Computed values

r2SCAN predicts that the (010) surface of Ba3Ti2O7 (Fmm2) has a γ$_{surf}$ of 0.42 J/m2. HSE06 gives Hf$_3$SiO$_8$ (P$\bar{4}$3m) a computed minimum direct energy gap of 6.07 eV and a computed fundamental gap including spin–orbit effects of 6.03 eV. r2SCAN gives tetragonal beta-Bi$_2$O$_3$ a volume of 17.4 A^3/atom. When it is measured, the volume is 16.91 Å³/atom (diffraction). r2SCAN predicts that TiVGaN (P6$_3$mc) has a volume of 12.3 A^3/atom. r2SCAN gives V$_5$Ge$_2$B (I4/mcm) a heat of formation of -0.50 eV/atom. r2SCAN gives DyCuSn (P63mc) a heat of formation of -0.68 eV/atom. r2SCAN gives TiAg3 (P4/nmm) a K$_0$ of 108 GPa. r2SCAN gives painite (CaAl$_9$ZrO$_{15}$(BO$_3$)) a volumetric mass density of 4.01 g/cm³, an energy relative to the most stable decomposition products of -11 meV atom⁻¹ and a cohesive energy of 6.57 eV/atom. As measured, it has a density of 4.01 g/cm³ (painite, from specific gravity). HSE06+D3 predicts that AgCuCdSiS4 (Pc) has a K$_{HSE06}$ of 75 GPa, a G$_{HSE06}$ of 22 GPa, an E (HSE06) of 61 GPa, an average sound speed v$_{avg}$ of 2.494 km/s and a minimum single-crystal shear modulus G$_{min}$ of 18.4 GPa. diffusion Monte Carlo on cohesion (with LDA's fixed nodes) gives SiAsSe$_3$ (R$\bar{3}$) a DMC cohesive energy of 3.30 eV/atom. r2SCAN gives the (001) surface of Ge4SeS3 (P-1) an ionisation energy of 5.09 eV. r²SCAN+rVV10 predicts that the Ho$_4$AlS$_2$(012) surface (Cmcm) has a γ$_{surf}$ of 1.27 J/m2. r²SCAN+rVV10 predicts that AgGa(SeO$_4$)$_2$ (C2/m) has a shear modulus of 32 GPa and a Young's modulus of 81 GPa. r2SCAN gives Mg$_3$MnNi$_2$ (Fd$\bar{3}$m) a K$_0$ of 76 GPa. r2SCAN gives the ScPt$_7$Si$_2$(118) surface (I4/mmm) a workfunction of 5.15 eV. r²SCAN+U gives Fe$_{11}$O$_{12}$ (P$\bar{1}$) a stabilization energy of the most stable spin configuration found, collinear or not, relative to the trial's own configuration of 0.0 meV per magnetic atom, an energy lowering due to spin noncollinearity with the structure frozen of 0.0 meV per magnetic atom, an energy gain of noncollinear order over the lowest collinear state of 0.0 meV per magnetic atom, an E(lowest coplanar or collinear) − E(noncoplanar) of 0.0 meV per magnetic atom, an E$_{FM}$ − E$_{min}$ (minimum over collinear and non-collinear orders) of 52 meV per magnetic atom and a magnetisation μ₀M with spins free to rotate of 0.00 T. r2SCAN gives TiTaN (P4/nmm) a volume of 12.7 A^3/atom. r²SCAN+U predicts that BaDy2NiO5 (Pnma) has a heat of formation of -3.17 eV/atom. HSE06 predicts that Gd$_3$RuO$_7$ (Cmcm) has a computed band gap of 2.34 eV. r²SCAN+rVV10 gives Tl4SeI2 (Pbam) a magnetic moment per atom of 0.00 μ_B/atom. r2SCAN gives Gd$_{12}$Co$_6$Pb (Im$\bar{3}$) a maximum atomic magnetic moment μ$_{max}$ of 7.17 μB, a saturation magnetization of 2.08 T and a magnitude of the spin polarisation P at the Fermi energy of 9 %. PBEsol+DMFT at 600 K with a fixed double counting, paramagnetic gives Fe$_5$GaGe$_2$ (P2/c) (double counting: fixed, bands: pbesol, kelvin: 600) a DMFT spectral gap in the paramagnetic state of 0.0 eV, a long-time local moment from DMFT of 2.41 μB and a highest DMFT-calculated instantaneous local moment along the quantization axis of 2.65 μB. G₀W₀@HSE06 gives TiV$_2$O$_4$ (Imma) (start: HSE06) a G0W0 quasiparticle band gap with an HSE06 starting point of 2.01 eV, a minimum spin-conserving direct band gap (HSE06+G0W0) of 2.01 eV, an exchange splitting of the conduction band minimum from G0W0 on top of HSE06 of 0.09 eV and an energy separation between spin-up and spin-down valence band maxima from one-shot GW on HSE06 of 0.09 eV. r2SCAN gives BiFeO (C2/m) a heat of formation of -0.72 eV/atom. r2SCAN predicts that Sc$_2$Al (P6$_3$/mmc) has a volumetric mass density of 3.04 g/cm³, an energy relative to the most stable decomposition products of -19 meV atom⁻¹, a cohesive energy of 4.25 eV/atom and a DOS at the Fermi level of 0.90 per eV per atom. diffusion Monte Carlo on cohesion (with LDA's fixed nodes, against r²SCAN) predicts that CaTeO$_3$ (P2$_1$) has a DMC correction to the cohesive energy of -0.24 eV/atom. HSE06 gives Sr$_2$OTe (P4/nmm) a volume of 31.4 A^3/atom. AFQMC on the volume (with the RPA's size correction) predicts that CdGaAlTe$_4$ (I$\bar{4}$) has a bulk modulus K calculated with AFQMC of 34.4 GPa, an AFQMC equilibrium volume of 31.96 A^3/atom and a ΔV/V (AFQMC − DFT) of -2.8 %. derived from the RPA on the spins' coupling (on r²SCAN+U's orbitals) predicts that CdNi$_2$TeO$_6$ (R3) has a RPA energy of the ferromagnetic state relative to the most stable antiparallel order of 29 meV per magnetic atom. derived from the RPA on formation and cohesion (on r²SCAN's orbitals) gives YTcI (R$\bar{3}$m) a gravimetric heat of formation (RPA, exothermic positive) of 0.749 kJ/g. r2SCAN gives SrZn(CO$_3$)$_2$ (R$\bar{3}$) a heat of formation of -1.99 eV/atom. HSE06 gives B1 MgSe a computed minimum direct energy gap of 3.59 eV and a computed fundamental gap including spin–orbit effects of 2.52 eV. Experimentally, MgSe (zinc blende, F-43m) has a band gap of 4.05 eV (300 K). Experimentally, MgSe (zincblende, F-43m) has a band gap of 4.0 eV.